Simulation summary

GaBPSb in P3m1 (under biaxial strain of +2% in the (0001) plane) was studied in B3PW91, where its calculated band gap equals 1.69 eV.
Within HSE06@PBE, famatinite-type In0.25Ga0.75P (at the lattice parameters of InAl3P4) is found to have a calculated band gap of 2.12 eV.
In experiments on Mg3Bi2 (amorphous), the optical gap is 0.26 eV (film, 85 K, as deposited, unannealed, optical absorption). Mg3Bi2 in P-3m1 (at the lattice parameters of Mg3Sb2) was studied in r2SCAN+D3(BJ), where its calculated band gap equals 0.34 eV.
As measured, AlCu (body-centered orthorhombic) has a band gap of 0 eV (metallic, no gap). Within DFT-PBEsol, AlCu in P-6m2 is found to have a calculated band gap of 0.00 eV.
In experiments on PbSe (Fm-3m), the band gap is 0.28 eV (direct). rock salt PbSe in Fm-3m was studied in DFT (LDA) (remark: doubtful: the gap is so narrow that the bands may be crossed or inverted), where its calculated band gap equals 0.05 eV.
In experiments on LiF (Fm-3m) at ambient pressure, the band gap is 13.6 eV (direct). Within HSE06@PBE, rock salt LiF (at a pressure of 4.5 GPa) is found to have a calculated band gap of 11.91 eV.
Within HSE06@PBE, InBPSb in R3m is found to have a calculated band gap of 1.01 eV.
When BN (hexagonal, P63/mmc) at ambient pressure is measured, the band gap is 6.4 eV (approximate). w-BN (at a pressure of 7.5 GPa) was studied in HSE06@PBE, where its calculated band gap equals 6.53 eV.
In experiments on KF (Fm-3m) at ambient pressure, the band gap is 10.9 eV. Within DFT-PBEsol, KF in Fm-3m (at 3 GPa) is found to have a calculated band gap of 6.56 eV.
Within DFT-PBEsol, ordered Sn0.375Si0.625 in P-4m2 (at the lattice parameters of Ge3Si5) is found to have a calculated band gap of 0.00 eV.
Experimentally, MgO (Fm-3m) has a band gap of 7.8 eV. rock salt MgO was studied in DFT-PBEsol, where its calculated band gap equals 4.65 eV.
In the lab, unstrained CdF2 (Fm-3m) shows a band gap of 8.0 eV (approximate). Within HSE06@PBE, fluorite CdF2 in Fm-3m (-3% uniaxial strain along [001], other dimensions held) is found to have a calculated band gap of 5.22 eV.
NbVB in P3m1 (at the lattice parameters of NbVC) was studied in DFT (r2SCAN), where its calculated band gap equals 0.00 eV.
Experiment gives unstrained GaP (cubic, F-43m) a band gap of 2.26 eV (300 K). zinc-blende GaP in F-43m (+0.75% biaxial strain in the (001) plane) was studied in PBEsol0, where its calculated band gap equals 2.75 eV.
K2PtBr4 in P4/mmm (+1% biaxial strain in the (001) plane) was studied in HSE06@PBE, where its calculated band gap equals 2.75 eV.
Measurements on SrSe (Fm-3m) find a band gap of 3.81 eV (NaCl structure, 2 K, indirect, X-Gamma). NaCl-type SrSe was studied in B3PW91, where its calculated band gap equals 3.79 eV.
Within WC, RhCuIn2 in P4/mmm is found to have a calculated band gap of 0.00 eV.
Experimentally, unstrained Zr3Si (Ti3P type, P42/n) has a band gap of 0 eV (a metal, no gap). Within LDA (VWN), Zr3Si in Pm-3m (on the lattice of Zr3Al) is found to have a calculated band gap of 0.00 eV.
Within HSE06@PBE, CaZn2P2 in P-3m1 is found to have a calculated band gap of 1.58 eV.
As measured, InN (P63mc) has a band gap of 0.7 eV (photoluminescence). Within hybrid DFT (HSE06), wurtzite InN in P6_3mc is found to have a calculated band gap of 0.73 eV.
matlockite-type SrFI (at the lattice parameters of BaFI) was studied in rev-vdW-DF2, where its calculated band gap equals 3.81 eV.
SrAlGeH in P3m1 (under biaxial strain of -1% in the (0001) plane) was studied in HSE06@PBE, where its calculated band gap equals 1.19 eV.
Within HSE06@PBE, SnHfO4 in Cmmm is found to have a calculated band gap of 4.17 eV.
As measured, AlN (2H, P63mc) at ambient pressure has a band gap of 6.2 eV (direct). wurtzite AlN in P63mc (at 3 GPa) was studied in optB88-vdW, where its calculated band gap equals 4.42 eV.
NaLi2Sb in Fm-3m (at a pressure of 5 GPa) was studied in GW (G0W0@PBE), where its calculated band gap equals 1.58 eV.
ordered BeSe0.5S0.5 in P-4m2 (superlattice with a 3 + 3 repeat) was studied in PBEsol+SOC, where its calculated band gap equals 2.27 eV.
Experimentally, unstrained LaCl3 (P63/m) has a band gap of 7.0 eV. hexagonal LaCl3 in P6_3/m (under biaxial strain of -4.5% in the (0001) plane) was studied in hybrid DFT (HSE06), where its calculated band gap equals 6.00 eV.
When BeS (F-43m) is measured, the band gap is 5.5 eV. zinc blende BeS in F-43m was studied in GW (G0W0@PBEsol), where its calculated band gap equals 4.36 eV.
TaRuNiAl in P4mm was studied in AM05, where its calculated band gap equals 0.00 eV.
Na2HgO2 in I4/mmm (at a pressure of 5 GPa) was studied in DFT-PBEsol, where its calculated band gap equals 1.49 eV.
Within GW (G0W0@PBE), ordered BeSe0.75S0.25 in P-43m is found to have a calculated band gap of 3.71 eV.
Measurements on unstrained Al (Fm-3m) find a band gap of 0 eV (a metal, no gap). Within DFT-PBEsol, Al in Fm-3m (-0.8% biaxial strain in the (111) plane) is found to have a calculated band gap of 0.00 eV.